Calculated properties

crystal & space group & case & functional & remark & result & experiment \\
\hline
Zn$_{3}$SSe$_{2}$(100) & No. 36 & thickness t = 5.9 Å & revPBE & - & ionization potential (IP) 5.93 eV & - \\
rhombohedral perovskite CsGeBr$_{3}$ & - & Bi$_{Ge}$, 1/7 substitution & MACE-MPA-0 (machine-learned potential) & - & substitutional energy 0.14 eV & - \\
beta-brass (CuZn) & No. 221 & - & DFT (PBE) & - & near-Fermi-level density of states (DOS, window half-width ≈ 0.2 eV) 0.240 states/eV per atom; ⟨v$_{F}$⟩ 13.70 10⁵ m/s & - \\
spinel FeCr$_{2}$S$_{4}$ & No. 227 & neutral V$_{Fe}$, 28-atom simulation cell, with respect to the elemental phases & MACE-MPA-0 (machine-learned potential) & - & energy of formation 0.07 eV & - \\
CuO(101) & No. 131 & thickness t = 7.6 Å & DFT (PBEsol) & - & WF 5.46 eV & CuO (C2/c): work function = 5.34 eV (photoelectric threshold of semiconductor, surface possibly not fully clean) \\
HgZnTe$_{2}$(11$\bar{2}$0) & No. 160 & thickness t = 4.4 Å & DFT (r2SCAN) & - & electron affinity 3.53 eV & - \\
InZrCN & - & (110) thin film, around 9 Å in thickness, indices relative to the ordered structure's axes & DFT (PBEsol) & - & near-Fermi-level density of states (DOS, window half-width ≈ 0.2 eV) 0.210 states/eV per atom & - \\
rock-salt ScN & Fm-3m & Al substituting for Sc, 1 in 16 & DFT (PBE) & - & substitutional energy 2.31 eV & - \\
zinc blende SnC & - & - & HSE06@PBE & - & calculated minimum direct energy gap 1.567 eV & - \\
Hf4CN3 & Pm-3m & neutral Hf vacancy (next to 6 N), 32-atom cell, from the pure elements & PET-OMat-S (machine-learned potential) & - & energy of formation 2.40 eV & - \\
GeSi$_{2}$N$_{4}$ & No. 11 & - & HSE06@PBE & - & calculated minimum direct energy gap 5.383 eV & - \\
Cs$_{3}$HF$_{2}$(001) & No. 71 & thickness t = 6.4 Å & DFT (LDA) & - & ionization potential (IP) 3.40 eV & - \\
chalcopyrite ZnSnP$_{2}$(110) & - & thickness t = 6.0 Å & PBE0@PBE & - & ionization potential (IP) 5.96 eV & ZnSnP2 (I-42d): ionisation energy = 5.2 eV \\
SrPb$_{2}$MgNb$_{2}$O$_{9}$ & No. 164 & - & MACE-MPA-0 (machine-learned potential) & doubtful: the cell and its end members may not have kept one structure & energy of mixing ΔE$_{mix}$ (reference states: Sr$_{3}$MgNb$_{2}$O$_{9}$ and Pb$_{3}$MgNb$_{2}$O$_{9}$, both in space group P$\bar{3}$m1) -8.111 meV per atom & - \\
Ba & Im-3m & - & DFT (LDA) & - & near-Fermi-level density of states (DOS, window half-width ≈ 0.4 eV) 1.341 states/eV per atom & - \\
Al2B2PN3 & P-6m2 & - & rVV10 & - & ρ 2.450 g/cm3; average nearest-neighbor distance 1.832 Å; a-axis length 3.454 Å; lattice constant c 9.750 Å; average bond length from N to its 3 closest atoms 1.901 Å; average bond length from P to its 3 closest atoms 1.994 Å & - \\
Cd2Hg2MgZn3Se8 & Cm & - & DFT (LDA) & - & average electron effective mass 0.04 mₑ & - \\
AuCuSn$_{8}$(010) & No. 21 & thickness t = 18.3 Å & DFT (PBEsol) & doubtful & near-Fermi-level density of states (DOS, window half-width ≈ 0.2 eV) 0.500 states/eV per atom & - \\
Sr$_{2}$TiSnO$_{6}$(100) & No. 87 & thickness t = 11.2 Å & DFT (PBEsol) & - & ionization potential (IP) 6.32 eV & - \\
Cd$_{5}$S$_{3}$Se$_{2}$ & No. 160 & - & B3LYP & - & calculated largest spacing between adjacent energy levels near the Fermi level 1.904 eV; calculated HOMO-LUMO energy gap ΔE$_{HL}$ 1.904 eV & - \\
SrAl$_{4}$O$_{7}$ & No. 15 & neutral O$_{i}$, 24-atom host supercell & HSE06@PBE & - & calculated largest spacing between adjacent energy levels near the Fermi level 5.502 eV; calculated HOMO-LUMO energy gap ΔE$_{HL}$ 5.502 eV & SrAl4O7 (C2/c): optical gap = 5.11 eV (powder, doped with 15% Dy3+, combustion synthesis, UV absorption) \\
Sn4Si3GeO16 & Imm2 & - & DFT (PBE) & - & average electron effective mass 0.24 mₑ & - \\
WMoS$_{4}$ & No. 8 & isolated sheet, number of layers: 2 & r²SCAN+D3(BJ) & doubtful & ionization potential (IP) 5.58 eV & - \\
Mo(110) & - & thickness t = 15.5 Å & r²SCAN+D3(BJ)-ATM & - & near-Fermi-level density of states (DOS, window half-width ≈ 0.2 eV) 0.684 states/eV per atom & - \\